First-principles data

Task: estimate the DSH result for the Ca_Ba defect in BaYCuSe3 (Cmcm, no. 63) (on 1 of 6 sublattice sites).
Answer: calculated widest gap near the Fermi level 2.488 eV and calculated gap between filled and empty levels 2.488 eV

Q: What does DFT-HSE06 give for the Zn_Cd defect (site 4 of 6) in MgCd6SeTe6 (R3m, no. 160) (doped with 16.7% zinc)?
A: The calculated widest gap near the Fermi level is 1.546 eV and the calculated gap between filled and empty levels is 1.546 eV.

Task: estimate the GW (G₀W₀@r2SCAN) result for delta′-strontium metasilicate.
Answer: calculated widest gap near the Fermi level 7.262 eV and calculated gap between filled and empty levels 7.262 eV

Q: What does DFT-HSE06 give for the Nb_Mo defect in calcium molybdate (I41/amd, no. 141) (on 1 of 6 sublattice sites)?
A: The calculated widest gap near the Fermi level is 4.358 eV, the calculated gap between filled and empty levels is 0.683 eV, the net spin moment of the cell is 1 μB and the largest spin moment on one atom is 0.254 μB.
As measured, undoped CaMoO4 (I41/a) has a band gap of 3.87 eV (powder, optical band gap).